Calculated properties

We ran r²SCAN+rVV10 on Rb₂AgPuCl₆ [I4/m] and found that its magnetic moment at the Pu site is 4.69 μ_B.

When Sr2CaPN [P4/mmm] is calculated with r2SCAN, the hole effective mass mh* in the (001) plane is 0.40 m0 and the hole effective mass along the c axis is 0.71 m0.

We ran r2SCAN on Ag2In [I4/mmm] and found that its mean Bader atomic volume of silver is 18.9 Å^3 and its mean Bader atomic volume of indium is 19.4 Å^3.

When Zr₂Ni [Pnma] is calculated with r2SCAN, the wavelength of the reflectance dip is 520 nm and the minimum reflectance of the dip is 48 %.

We ran r²SCAN+U on Cs₂UTeI₅ [I4mm] and found that its average Bader charge of Cs is 0.85 e, its average Bader charge of U is 1.91 e, its average Bader charge of Te is -0.70 e and its average Bader charge of I is -0.58 e.

When Cs₂RbSr₂Br₇ [I4/mmm] is calculated with r²SCAN+rVV10, the average Bader charge of Cs is 0.87 e, the average Bader charge of Rb is 0.91 e, the average Bader charge of Sr is 1.56 e and the average Bader charge of Br is -0.82 e.

When beta-quartz GeO₂ is calculated with r²SCAN shifted to the HSE06 gap, the refractive index n (λ → ∞) is 1.57, the optical dielectric constant is 2.48, the n(589 nm) is 1.59, the Δn(λ → ∞) is 0.006, the birefringence Δn at 589 nm is 0.007 and the Abbe no. is 51. Experimentally, GeO2 (P42/mnm) has an electronic permittivity of 4.4 (along c). Experimentally, GeO2 (amorphous) has a refractive index of 1.607 (at 589 nm). Experimentally, GeO2 (hexagonal, P3121) has a size of the birefringence of 0.04.

When HfZrC [C2/m] is calculated with r2SCAN, the unscreened Drude plasma energy is 3.45 eV, the minimum Drude plasma frequency over polarization directions is 2.48 eV, the energy of the lowest plasmon mode is 16.70 eV, the opaque-surface solar absorptance α_sol is 53 %, the luminous transmittance T_lum for a 10 nm thin film is 44 % and the spectral extent of optical hyperbolicity is 0.00 eV.